DFT results

At the GFN1-xTB (tight binding) level, WTiSSe3 (P3m1) (-4.5% biaxial strain in the (0001) plane) shows a strain energy E$_s$ of 38.95 meV per atom and an average in-plane stress (tensile positive) of -8.119 GPa.

According to PET-MAD-S 1.6+D3(BJ) (machine-learned potential), orthorhombic ordered MoSe$_{1.5}$Te$_{0.5}$ (Imm2) has an E$_f$ of -0.63 eV/atom.

At the HSE06@PBE level, tetragonal CdTeMoO$_6$ (P$\bar{4}$2$_1$m) (-4.5% biaxial strain in the (001) plane) shows a theoretical E$_g$^dir of 4.428 eV. As measured, unstrained CdTeMoO6 (tetragonal, P-421m) has a band gap of 3.59 eV.

At the PBEsol level, trigonal Ni$_2$PtPdCo$_2$ (P3m1) (+0.8% uniaxial strain along [0001]) shows a magnetization M of 0.92 Bohr magnetons per atom.

According to PBEsol, orthorhombic AlGa$_2$P$_3$ (Cmc2$_1$) (Cmc21 order with 33% unlike pairs) has an E$_f$ of -0.45 eV/atom.

According to PBEsol, HfCr3N4 (Pm-3m) (remark: not the ground state; without LO-TO splitting) has a highest-frequency Γ mode without LO–TO splitting of 629 cm-1.

At the PBE+D3(BJ) level, trigonal HfSSe (P3m1) shows a cell volume per atom of 23.2 Å³/atom.

At the PBE level, orthorhombic ordered Sn$_{0.5}$Si$_{0.5}$O$_2$ (Cmmm) (at 6 GPa) shows a cell volume per atom of 10.0 Å³/atom.

According to MACE-MPA-0 (machine-learned potential), cubic mercurous oxide (Hg$_2$O) (Pn$\bar{3}$m) has a lowest optical-branch frequency at the BZ center (negative for an imaginary mode) of -276.7 cm-1.

According to SevenNet-l3i5 (machine-learned potential), tetragonal CuPbOF (P4/nmm) (remark: doubtful: it relaxed to a cell whose proportions differ from the given one's by over 8%) has a cell volume per atom of 14.4 Å³/atom.

According to CHGNet 0.3.0 (machine-learned potential), cubic trisilicon tetranitride has a transverse elastic wave velocity in the polycrystal of 6.020 km s⁻¹ and an elastic Debye temperature θ$_D$ of 978.8 K. When Si3N4 (Fd-3m) is measured, the transverse speed of sound is 7.84 km/s (cubic spinel (gamma), ceramic, Brillouin scattering). When Si3N4 (phase not stated) is measured, the Debye temperature is 1248 K.

At the r2SCAN level, a nanosheet of MoSSe (+3% biaxial strain in its plane) shows a theoretical VBM–CBM gap of 1.02 eV.

At the LDA level, SnGeSb2Te5 (Cm) (+2% biaxial strain in the (010) plane, other dimensions held) (remark: doubtful) shows a strain energy E$_s$ of 6.234 meV per atom.

According to PBE, CuZnO2 (R3m) has a cell volume per atom of 12.1 Å³/atom.

At the LDA level, hexagonal Ca$_2$PBr (P$\bar{6}$m2) shows a cell volume per atom of 29.6 Å³/atom.

At the PBE level, orthorhombic Mo$_2$HfZrSi$_4$ (Pmm2) shows a density of electronic states g(E) within roughly 0.2 eV on either side of the Fermi level of 0.593 states/eV per atom.

At the SCAN level, A15 trichromium silicide shows a density of electronic states g(E) within roughly 0.2 eV on either side of the Fermi level of 0.636 states/eV per atom.

At the PBEsol level, AuNiO2 (P-4m2) (+1.2% uniaxial strain along [110]) shows a mean ε$_{trans}$ of -0.487 %.

According to r2SCAN, Ru4CoNiAl6 (Cmmm) (+2% biaxial strain in the (001) plane) (remark: doubtful) has a density of electronic states g(E) within roughly 0.4 eV on either side of the Fermi level of 0.449 states/eV per atom, a spin polarisation in the vicinity of the Fermi level of -11.60 % and a largest atomic spin magnetic moment of 0.824 μ_B.

At the PBEsol level, cubic HgCs$_2$Te (Fm$\bar{3}$m) shows a lowest optical-branch frequency at the BZ center (negative for an imaginary mode) of 29.84 cm-1, an average high-frequency dielectric constant of 6.632, an orientationally averaged refractive index in the long-wavelength limit of 2.575 and a birefringence n$_∥$ − n$_⊥$ relative to the optic axis of 0.000.

At the LDA level, a nanosheet of vanadium(IV) telluride (VTe$_2$) shows a largest atomic spin magnetic moment of 0.727 μ_B.

According to HSE03, YScTa2O8 (P2) has a theoretical VBM–CBM gap of 5.51 eV.

According to PBEsol, monoclinic MoW$_2$ZrN$_4$ (P2/m) (+0.8% uniaxial strain along [100]) has a cell parameter a of 5.028 Å, a lattice parameter b of 2.876 Å, a unit cell dimension c of 5.758 Å, a calculated density of 12.18 g/cc, an average distance from each atom to its closest neighbor of 2.173 Å and a minimum distance from Zr to its nearest neighbors of 2.257 Å.

According to PET-MAD-S 1.6 (machine-learned potential), tetragonal ordered CoGa$_{0.5}$Al$_{0.5}$ (P4/mmm) (+0.8% biaxial strain in the (100) plane) (remark: without LO-TO splitting) has a highest-frequency Γ mode without LO–TO splitting of 379 cm-1.

According to PBE0@PBE, GeCS4 (I-4) (on the lattice of GeSiS4) has a theoretical E$_g$^dir of 3.807 eV.

At the MACE-MPA-0 (machine-learned potential) level, MgB2HfO6 (R-3) shows an elastic stiffness coefficient c$_{44}$ of 59.96 GPa, a Voigt-Reuss-Hill Poisson ratio ν$_{VRH}$ of 0.255, a longitudinal sound speed in the polycrystalline material of 6.684 km s⁻¹, a transverse elastic wave velocity in the polycrystal of 3.831 km s⁻¹ and an elastic Debye temperature θ$_D$ of 586.8 K.

At the SCAN level, monoclinic Ca$_2$Mg$_4$AsBi$_3$ (Cm) (+1.2% uniaxial strain along [001]) shows a theoretical VBM–CBM gap of 0.61 eV.

According to PBEsol, tetragonal VTiCa$_2$O$_6$ (P4/mmm) (at 4.5 GPa) has a spin polarisation in the vicinity of the Fermi level of 33.26 %.

According to PBEsol, HfO2 (P42/nmc) (-1.2% uniaxial strain along [001]) has a cell parameter a of 3.570 Å, a unit cell dimension c of 5.083 Å, a calculated density of 10.79 g/cc, an average distance from each atom to its closest neighbor of 2.072 Å, a minimum distance from Hf to its nearest neighbors of 2.072 Å and a maximum first-shell bond length around hafnium of 2.072 Å. When unstrained HfO2 (tetragonal, P42/nmc) is measured, the density is 10010 kg/m³.

At the PBEsol level, monoclinic gallia (+3% uniaxial strain along [010]) shows a cell volume per atom of 10.7 Å³/atom. In the lab, unstrained Ga2O3 (C2/m) shows a volume of 10.44 Å³/atom (273 K, diffraction).

According to PBE, monoclinic ScYBN$_3$ (Pm) has a hole effective mass m$_h$* harmonically averaged over directions of 1.118 m0.

At the WC level, cubic lanthanum metal (La) (Fm$\bar{3}$m) (at 8 GPa) shows a cell volume per atom of 28.6 Å³/atom. When La (P63/mmc) at ambient pressure is measured, the volume is 37.42 Å³/atom (diffraction).